{"formula": "AlBP2", "sg": "R3m", "xc": "optB88-vdW", "volume [Å³/atom]": 16.6}
{"formula": "AlCuCoTa", "sg": "F-43m", "xc": "DFT-LDA", "formation energy [eV/atom]": -0.34}
{"formula": "IrGe", "sg": "P4/nmm", "case": "on the lattice of NiGe", "xc": "DFT-LDA", "density of states within about 0.2 eV of the Fermi level [states/eV per atom]": 0.723, "mean Fermi velocity [10⁵ m/s]": 4.384}
{"formula": "VNa3S2Se2", "sg": "Cmm2", "xc": "GGA-PBEsol", "calculated band gap [eV]": 1.70}
{"formula": "InRbSe", "sg": "Cmcm", "case": "+2% strain along [010], no Poisson relaxation", "xc": "r²SCAN", "energy relative to the unstrained cell [meV/atom]": 1.818, "uniaxial stress, positive in tension [GPa]": 0.824}
{"formula": "FeLaC", "sg": "P4/nmm", "xc": "r²SCAN", "density of states within about 0.4 eV of the Fermi level [states/eV per atom]": 0.962, "highest zone-centre vibration of the computed cell [cm⁻¹]": 561.7}
{"formula": "Pd2Ta", "sg": "Immm", "measured": "a = 2.896, b = 3.79, c = 8.397 Å (diffraction, on the paper's own axes)", "xc": "r²SCAN", "lattice constant a [Å]": 2.876, "lattice constant b [Å]": 3.839, "lattice constant c [Å]": 8.443, "density [g/cm³]": 14.03, "mean distance to the nearest neighbour [Å]": 2.774}
{"formula": "LiCsCl2", "sg": "P4/nmm", "xc": "r²SCAN", "volume [Å³/atom]": 28.4}
{"formula": "LaHSe2", "sg": "P21/m", "xc": "PBEsol+D3(BJ)", "remark": "doubtful", "hole mass (harmonic mean over directions) [m_e]": 0.565}
{"formula": "In3Nb2HfTi6", "sg": "Cmmm", "case": "(001) biaxial strain, ε = +2.4%", "xc": "WC", "density of states within about 0.4 eV of the Fermi level [states/eV per atom]": 1.259}
{"formula": "InVF3", "sg": "Pm-3m", "case": "(111) biaxial strain, ε = -2%", "xc": "PBEsol+U", "net magnetic moment [μB/atom]": 0.00}
{"formula": "ZnNiNa2O4", "sg": "P2/m", "case": "uniaxial strain ε = -1.2% along [100]", "xc": "HSE", "energy relative to the unstrained cell [meV/atom]": 0.954, "uniaxial stress, positive in tension [GPa]": -2.551}
{"formula": "SbAs3S2Se4", "sg": "Cm", "xc": "rVV10", "mean electron effective mass [m_e]": 0.35}
{"formula": "Sc2S", "sg": "P6_3/mmc", "case": "lattice fixed to that of Sc2Se", "xc": "r²SCAN", "resistivity from phonons at 300 K (in the basal plane) [μΩ cm]": 79.60, "resistivity from phonons at 300 K (along c) [μΩ cm]": 85.09, "electron-phonon coupling constant λ": 0.688, "electrons' mean free path at 300 K [nm]": 1.789}
{"formula": "SrCa3Mg2Se6", "sg": "C2", "xc": "r²SCAN", "volume [Å³/atom]": 25.1}
{"formula": "SnGeO4", "sg": "P21212", "xc": "GGA-PBEsol", "volume [Å³/atom]": 10.6}
{"formula": "PtS", "sg": "P4_2/mmc", "case": "(110) biaxial strain, ε = -2.4%", "measured": "unstrained PtS (P42/mmc): volume = 18.36 Å³/atom (diffraction)", "xc": "HSE", "volume [Å³/atom]": 18.4}
{"formula": "V2Nb5", "sg": "R-3m", "xc": "HSE", "calculated band gap [eV]": 0.00}
{"formula": "InAlF4", "sg": "C2/c", "xc": "r²SCAN+rVV10", "formation energy [eV/atom]": -3.21}
{"formula": "CaYLiS3", "sg": "C2/m", "xc": "GGA-PBEsol", "volume [Å³/atom]": 20.5}
{"formula": "Eu4SeTe3", "sg": "R-3m", "xc": "SevenNet-0 (machine-learned potential)", "volume [Å³/atom]": 34.1}
{"formula": "rock-salt HfC", "case": "(111) biaxial strain, ε = +2%", "xc": "HISS+SOC", "calculated band gap [eV]": 0.00}
{"formula": "BiCd2ScO6", "sg": "R3", "xc": "r²SCAN+D3(BJ)-ATM", "calculated band gap [eV]": 1.70}
{"formula": "W2CSi", "sg": "Pmm2", "xc": "DFT-LDA", "volume [Å³/atom]": 12.7}
{"formula": "α′-Ag3In", "sg": "Pm-3m", "case": "-1% uniaxial strain along [111]", "xc": "r²SCAN", "remark": "doubtful: the k-mesh, or the interpolation on it, may be too coarse; without LO-TO splitting", "highest zone-center phonon frequency [cm-1]": 149}
{"formula": "ReTaS3Te", "sg": "P3m1", "xc": "r²SCAN+D3(BJ)", "remark": "doubtful; without LO-TO splitting", "highest zone-center phonon frequency [cm-1]": 388}
{"formula": "Cu2Ge", "sg": "P-62m", "xc": "HSE", "remark": "doubtful: it includes the strain energy of another functional's geometry", "formation energy [eV/atom]": 0.05}
{"formula": "MoCr3Ti2", "sg": "R-3m", "xc": "HSE", "volume [Å³/atom]": 13.9}
{"formula": "AlInBP3", "sg": "Cm", "case": "uniaxial strain ε = -1.2% along [010]", "xc": "GGA-PBEsol", "lattice constant a [Å]": 12.41, "lattice constant b [Å]": 3.612, "lattice constant c [Å]": 5.430, "density [g/cm³]": 3.721, "mean distance to the nearest neighbour [Å]": 2.139, "shortest distance from Al to its first shell of neighbours [Å]": 2.332}
{"formula": "In2B2AsSb3", "sg": "P-4m2", "xc": "PET-OMAD-S (machine-learned potential)", "formation energy [eV/atom]": 0.27}
{"formula": "BiRhBr6", "sg": "C2", "xc": "r²SCAN", "calculated band gap [eV]": 1.40}
{"formula": "TaAlSe4", "sg": "P2/c", "xc": "r²SCAN", "remark": "without LO-TO splitting", "highest zone-center phonon frequency [cm-1]": 355}